Computed values

tetragonal potassium uranate(001) surface (I4/mmm), 6.6 Å thick
functional: PBEsol+SOC
computed band gap: 1.43 eV

rhombohedral TlAsTe₂ (R3m)
functional: HSE03
computed band gap: 0.62 eV
expt.: TlAsTe2 (amorphous): optical gap 0.62 eV (300 K)

Ca2Pd6Sb (C2/m), (100) surface, 14.2 Å film
functional: HSE06 hybrid DFT
computed band gap: 0.00 eV

monoclinic NbW₂Pt₂Si₆ (Cm)
functional: r2SCAN+SOC
computed band gap: 0.00 eV

HfTi3C2As2 (P3m1), (11-20) surface, 8.0 Å film
functional: HSE06 hybrid DFT
computed band gap: 0.00 eV

orthorhombic YCuO₃ (Pbcm)
functional: HSE06 hybrid DFT
computed band gap: 2.59 eV

monoclinic BaMoW₂Se₃ (P2₁/m)
functional: GGA-PBEsol
computed band gap: 0.00 eV

cubic tantalum dihydride(111) surface (Fm-3m), 15.6 Å thick
functional: r2SCAN meta-GGA
computed band gap: 0.00 eV

rhombohedral NiCu₃Al(11-20) surface (R3m), 6.5 Å thick
functional: GGA-PBEsol
computed band gap: 0.00 eV

monoclinic ordered Zn₀.₅Cd₀.₅SnSCl₂ (C2/m)
functional: HSE06 hybrid DFT
computed band gap: 3.16 eV

monoclinic ordered GeMgSe₁.₅Te₀.₅ (Cm)
functional: B3LYP
computed band gap: 1.46 eV

NaO2 (Pa-3), (110) surface, 7.7 Å film
functional: MGGAC
computed band gap: 1.14 eV

tetragonal Fe₅Co₃Pd₂(101) surface (P4/mmm), 8.1 Å thick
functional: HSE06 hybrid DFT
computed band gap: 0.00 eV

B2 thorium monoantimonide(110) surface, 10.8 Å thick
functional: HSE06 hybrid DFT
computed band gap: 0.00 eV

Li2ZrO3 (Cmmm), (100) surface, 8.4 Å film
functional: HSE06 hybrid DFT
computed band gap: 5.61 eV
expt.: bulk Li2ZrO3 (C2/c): smallest direct gap 5.5 eV (powder, UV-vis diffuse reflectance)

orthorhombic Ta₃Mo(100) surface (Pmma), 6.9 Å thick
functional: HSE06 hybrid DFT
computed band gap: 0.00 eV

MgCoGa₂, (010) film, ~7 Å thick, indexed on the ordered crystal's axes, outermost Ga replaced by In
functional: GGA-PBEsol
computed band gap: 0.00 eV

L12 NbCo₃ (Pm-3m)
functional: GGA-PBEsol
computed band gap: 0.00 eV

orthorhombic ordered AlAs₀.₅Sb₀.₅(010) surface (Pmc2₁), 14.4 Å thick
functional: HSE06 hybrid DFT
computed band gap: 1.28 eV

hexagonal ZrAuGa(11-20) surface (P6₃mc), 8.7 Å thick
functional: HSE06 hybrid DFT
computed band gap: 0.00 eV

orthorhombic LaRu₂Sb₂ (Fmmm)
functional: HSE06 hybrid DFT
computed band gap: 0.00 eV

cadmium germanium nitride, (010) film, ~14 Å thick, indexed on the ordered crystal's axes, outermost Cd replaced by Zn
functional: HISS
computed band gap: 2.94 eV

tetragonal MnNi₂Zn(100) surface (I4/mmm), 7.5 Å thick
functional: HSE12s
computed band gap: 0.00 eV

tetragonal Hf₂PdCu₂ (P4/mbm)
functional: vdW-DF-C09
computed band gap: 0.00 eV